First-principles data

Task: estimate the PBE result for Rh4CaBa (F-43m).
Answer: crystal density 8.41 g/cc, cohesive energy E_c 4.66 eV atom⁻¹ and total density of states (TDOS) at E_F 1.49 per eV per atom

Task: estimate the r2SCAN result for SnRb2TeO6 (R3).
Answer: self-trapping energy E_ST of a hole 1.05 eV and self-trapped hole level depth 2.69 eV

Q: What does an independent-particle absorption spectrum with spin-orbit coupling (PBE, with HSE06's shift) give for ThPbF8 (P-1) (gap: HSE06, wavelength: 589, thickness: 500)?
A: The Abbe number ν_d with spin-orbit interaction included is 39.4.

Task: estimate the optB86b-vdW result for TiTeSe4 (Cmcm).
Answer: heat of formation -0.52 eV atom⁻¹

Q: What does r2SCAN give for GaInHgS4 (I-4)?
A: The heat of formation is -0.64 eV atom⁻¹.

Task: estimate the r2SCAN result for SrB2C2 (P4/mbm).
Answer: volume per atom 11.9 A^3/atom

Q: What does r2SCAN give for CaCuN (P4/mmm)?
A: The crystal density is 4.26 g/cc, the cohesive energy E_c is 4.16 eV atom⁻¹ and the total density of states (TDOS) at E_F is 0.151 per eV per atom.

Task: estimate the r2SCAN result for SmLu2Pd2 (Cmmm) (remark: 4f levels left out).
Answer: calculated electronic band gap 0.00 eV

Q: What does PBE give for RhCe (Pm-3m)?
A: The site magnetic moment (max.) is 0.51 Bohr magnetons, the saturation magnetic polarisation J_s is 0.15 T, the magnitude of the spin polarization at the Fermi level is 68 % and the energy change from FM to the most stable non-FM ordering is 7 meV per magnetic atom.

Task: estimate the r2SCAN result for BaNa4O3 (C2/m).
Answer: crystal density 3.55 g/cc, energy relative to competing phases 36 meV/atom and cohesive energy E_c 3.53 eV atom⁻¹

Task: estimate the r2SCAN result for IrRhO3(11-2) surface (P21/c).
Answer: surface energy σ 1.79 J/m2

When HgF2 (Fm-3m) is measured, the formation enthalpy is -422.6 kJ/mol, or -1.46 eV/atom (cubic, 298 K).
Task: estimate the r²SCAN+rVV10 result for fluorite-type mercuric fluoride.
Answer: heat of formation -1.66 eV atom⁻¹

Q: What does optB86b-vdW give for the (001) surface of Cu2CdI4 (C2/m)?
A: The E_vac − E_VBM is 5.32 eV.

Q: What does r2SCAN give for ThCaGe3(100) surface (Pmma) (alternative termination)?
A: The work function is 2.22 eV.

Task: estimate the VASP (PBEsol with hybrid band edges) result for a sample of SnSe with 10^18.5 Na and 10^17 Y dopant atoms per cubic centimeter that was grown at 300 °C (anion share 1, hydrogen pressure 10^−2 bar) before annealing at 250 °C.
Answer: log₁₀ of the valence-band hole concentration in cm⁻³ 18.50, log₁₀(compensating charge density/cm⁻³) 17, log10 dopant solubility [cm^-3] 17.38 and supersaturation Δμ 0.0640 eV

Q: What does r2SCAN give for CuAcO2 (R-3m)?
A: The crystal density is 6.77 g/cc and the cohesive energy E_c is 5.73 eV atom⁻¹.

Task: estimate the DFT code (PBE) result for Rh3Sn/Re(0001) at +1.5% strain, 180 °C.
Answer: d-band center -1.87 eV, lowest ΔE for place exchange with the second layer 1.05 eV, energy change upon adsorption of CO -1.56 eV and M-CO stretch of top-site CO 443 cm^-1

Task: estimate the r2SCAN result for MoGeSi (P4/nmm).
Answer: volume per atom 14.2 A^3/atom

Experimentally, SmSF (P4/nmm) has a band gap of 2.53 eV (optical absorption edge).
Task: estimate the r2SCAN result for SmSF (Amm2) (remark: 4f levels left out).
Answer: calculated electronic band gap 1.49 eV

Task: estimate the PBE result for hexagonal nickel antimonide(20-21) surface (alternative termination, non-spin-polarized).
Answer: surface energy σ 0.92 J/m2

Q: What does r2SCAN give for sodium yttrium fluoride (NaYF4) (P4/nbm)?
A: The magnetic moment per atom is 0.00 μB/atom.

Task: estimate the r²SCAN+rVV10 result for AlTl2TeI3 (P21).
Answer: heat of formation -0.64 eV atom⁻¹

Task: estimate the r²SCAN+rVV10 result for full-Heusler TiFe2Si(111) surface (without spin polarization) (remark: may be polar).
Answer: surface energy σ 3.83 J/m2

Q: What does PBE give for the (001) surface of AcRu2Si2 (I4/mmm) (another cut)?
A: The surface energy σ is 1.31 J/m2.